formula  space group  system  functional  remark  result  experiment
tetragonal ordered AlP0.8Sb0.2  No. 82  -  DD-r²SCANH  -  calculated widest gap near the Fermi level 2.332 eV; calculated gap between filled and empty levels 2.332 eV  -
monoclinic Cs2OsO2F4  No. 12  neutral O monovacancy (VO), cell size N_atoms = 36  HSE  doubtful  calculated widest gap near the Fermi level 1.479 eV  -
rock-salt InN  Fm-3m  Se substituting for In, 1 in 16  r²SCAN+D3(BJ)  -  calculated widest gap near the Fermi level 0.430 eV; calculated gap between filled and empty levels 0.000 eV  undoped InN (P63mc): band gap = 0.7 eV (photoluminescence)
monoclinic BiAlB2O6  No. 5  F on the O site (FO) (site 2 of 3), 1 of 24 replaced  HSE  -  calculated widest gap near the Fermi level 3.228 eV; calculated gap between filled and empty levels 1.860 eV; net spin moment of the cell 1 μB; largest spin moment on one atom 0.167 μB  -
cubic LiBC4N4  No. 215  Ga on the B site (GaB), 1 of 4 replaced  r²SCAN  -  calculated widest gap near the Fermi level 6.727 eV; calculated gap between filled and empty levels 6.727 eV  -
Cd2Zn5S6Te  R3m  neutral Cd vacancy (site 2 of 2), 42-atom cell  HSE  -  calculated widest gap near the Fermi level 1.436 eV; calculated gap between filled and empty levels 0.000 eV  -
rhombohedral Ca4IrO6  No. 167  Fe on the Ir site (FeIr), 1 of 4 replaced  DFT-LDA  -  calculated widest gap near the Fermi level 0.881 eV; calculated gap between filled and empty levels 0.000 eV  -
cubic LiScTl2F6  No. 225  neutral Tl interstitial (Tl_i), cell size N_atoms = 40  GGA-PBEsol  -  calculated widest gap near the Fermi level 2.948 eV; calculated gap between filled and empty levels 0.000 eV  -
tetragonal Sr2SnO4  No. 138  Bi on the Sr site (BiSr), 1 of 8 replaced  HSE  -  calculated widest gap near the Fermi level 3.462 eV; calculated gap between filled and empty levels 0.000 eV  undoped Sr2SnO4 (Cmce): optical gap = 4.6 eV (roughly, at an unstated temperature, by optical absorption)
HFeO2  P1  Zn substituting for Fe (site 2 of 2), 1 in 16  r²SCAN  -  calculated widest gap near the Fermi level 0.646 eV; calculated gap between filled and empty levels 0.646 eV  -
LaH2Cl  -  neutral H monovacancy (VH) (6-fold site) in a sheet, cell size N_atoms = 72  HSE12s  -  calculated widest gap near the Fermi level 1.789 eV; calculated gap between filled and empty levels 1.167 eV; net spin moment of the cell 1 μB; largest spin moment on one atom 0.051 μB  -
triclinic BaAg2GeSeTe3  No. 1  Br on the Te site (BrTe) (site 3 of 3), 1 of 12 replaced  LAK  doubtful  calculated widest gap near the Fermi level 0.373 eV  -
monoclinic Y2Sc3In3N8  No. 12  Pb on the Y site (PbY), 1 of 4 replaced  GGA-PBEsol  -  calculated widest gap near the Fermi level 1.115 eV; calculated gap between filled and empty levels 0.000 eV  -
monoclinic ordered Cd0.5Zn0.5S  No. 8  Bi on the Cd site (BiCd) (site 1 of 2), 1 of 8 replaced  r²SCAN+rVV10  -  calculated widest gap near the Fermi level 1.266 eV; calculated gap between filled and empty levels 0.404 eV  -
monoclinic Rb4IrO4  No. 12  neutral Ir monovacancy (VIr), cell size N_atoms = 36  SOGGA  doubtful: the moment doesn't fit the electron count, so bands are partly filled on this k-mesh  calculated widest gap near the Fermi level 0.224 eV; calculated gap between filled and empty levels 0.000 eV  -
tetragonal CaMgSn  No. 129  -  r²SCANh  doubtful  calculated widest gap near the Fermi level 0.446 eV; calculated gap between filled and empty levels 0.446 eV  -
trigonal Ba3SrNb2O9  No. 164  -  SCAN+rVV10  -  calculated widest gap near the Fermi level 3.425 eV; calculated gap between filled and empty levels 3.425 eV  -
tetragonal In2Al2PAs3  No. 115  neutral antisite P on the In sublattice (PIn), cell size N_atoms = 32  HSE  -  calculated widest gap near the Fermi level 0.439 eV; calculated gap between filled and empty levels 0.382 eV  -
orthorhombic Bi2SiO5  No. 36  Sb on the Bi site (SbBi), 1 of 8 replaced  r²SCAN  -  calculated widest gap near the Fermi level 3.118 eV; calculated gap between filled and empty levels 3.118 eV  -
orthorhombic LiTiNO  No. 59  neutral O monovacancy (VO), cell size N_atoms = 32  r²SCANh  doubtful: the moment doesn't fit the electron count, so bands are partly filled on this k-mesh  calculated widest gap near the Fermi level 1.173 eV; calculated gap between filled and empty levels 0.000 eV; net spin moment of the cell 1 μB; largest spin moment on one atom 0.135 μB  -
trigonal Cd2ZnSSe2  No. 156  -  SCAN+rVV10  -  calculated widest gap near the Fermi level 1.115 eV; calculated gap between filled and empty levels 1.115 eV  -
MgCdSn4O6  Cm  -  DD-PBE0  -  calculated widest gap near the Fermi level 2.264 eV; calculated gap between filled and empty levels 2.264 eV  -
tetragonal AgAlSe2  No. 84  -  GGA-PBEsol  -  calculated widest gap near the Fermi level 2.288 eV; calculated gap between filled and empty levels 2.288 eV  AgAlSe2 (chalcopyrite, I-42d): band gap = 2.55 eV
triclinic AgP2BiS6  No. 2  -  HSE  -  calculated widest gap near the Fermi level 2.007 eV; calculated gap between filled and empty levels 2.007 eV  band gap = 1.7 eV (powder, 295 K, diffuse reflectance)
monoclinic LiH3O2  No. 12  F on the O site (FO) (3-fold site), 1 of 16 replaced  MS2  doubtful: a missing or small moment may come from starting with too little spin, or none  calculated widest gap near the Fermi level 4.410 eV; calculated gap between filled and empty levels 0.000 eV  -
t-Se  -  Mo substitutional (MoSe), with 1.85% molybdenum  HSE  -  calculated widest gap near the Fermi level 0.942 eV; calculated gap between filled and empty levels 0.942 eV; net spin moment of the cell 2 μB; largest spin moment on one atom 1.637 μB  undoped Se (P3121): band gap = 1.8 eV (0 K)
Lu2GeSiO7  Cm  neutral O vacancy (site 2 of 5), 33-atom cell  r²SCAN  -  calculated widest gap near the Fermi level 3.281 eV; calculated gap between filled and empty levels 3.281 eV  -
orthorhombic SnSi13  No. 44  -  HSE  -  calculated widest gap near the Fermi level 0.707 eV; calculated gap between filled and empty levels 0.707 eV  -
4H-GeC  No. 186  -  HSE  -  calculated widest gap near the Fermi level 2.991 eV; calculated gap between filled and empty levels 2.991 eV  -
tetragonal BeOsSi  No. 107  N on the Si site (NSi), 1 of 9 replaced  HSE  -  calculated widest gap near the Fermi level 0.679 eV; calculated gap between filled and empty levels 0.000 eV  -
tetragonal Al2PBi  No. 122  Si on the P site (SiP), 1 of 8 replaced  MN15-L  -  calculated widest gap near the Fermi level 1.003 eV; calculated gap between filled and empty levels 0.000 eV  -
tetragonal ordered Hg0.5Zn0.5Se  No. 122  In on the Zn site (InZn), 1 of 8 replaced  HSE  -  calculated widest gap near the Fermi level 0.755 eV; calculated gap between filled and empty levels 0.000 eV  -